First-principles data

| crystal | space group | system | theory | remark | work function [eV] | experiment |
|---|---|---|---|---|---|---|
| Sc3SiN | - | (100) film, about 9 Å thick (on the ordered crystal's own axes) | WC | - | 2.38 | - |
| Cr<sub>6</sub>PtRh<sub>5</sub>(001) | Immm | 5.6 Å slab | r²SCAN | doubtful | 4.56 | - |
| FTi | - | F-site O in a sheet, sublattice concentration 1/18 | GGA-PBEsol | doubtful | 4.51 | - |
| NbPtSi(010) | Pnma | 9.5 Å slab | GGA-PBEsol | - | 4.68 | - |
| Ag<sub>2</sub>RuV(100) | P4/nmm | 8.8 Å slab | SCAN+rVV10 | - | 4.33 | - |
| YAgAl4Ge2 | R-3m | (10-10) surface, 4.9 Å film | HSE06 | - | 4.66 | - |
| InMgPt | - | (100) surface slab, around 14 angstroms thick, outermost indium swapped out for gallium | r²SCAN | - | 3.85 | - |
| Al<sub>2</sub>Pt<sub>8</sub>Rh(001) | C2/m | 5.9 Å slab | HSEsol | - | 4.98 | - |
| Mo<sub>2</sub>N<sub>4</sub>NbTi(11-20) | P-6m2 | 7.1 Å slab | r²SCAN | - | 3.77 | - |
| orthorhombic IrSi(010) | - | 8.1 Å slab | vdW-DF3-opt1 | - | 5.13 | IrSi (Pnma): work function 5.08 eV (photoemission in UHV) |
| AlNiP | - | (110) surface slab, slab thickness of about 12 Å, indexed in the ordered cell, Al atoms nearest the surface replaced with Ga | SOGGA | - | 4.58 | - |
| AlTi<sub>2</sub>(10-10) | P6<sub>3</sub>/mmc | 7.8 Å slab | GGA-PBEsol | - | 3.96 | - |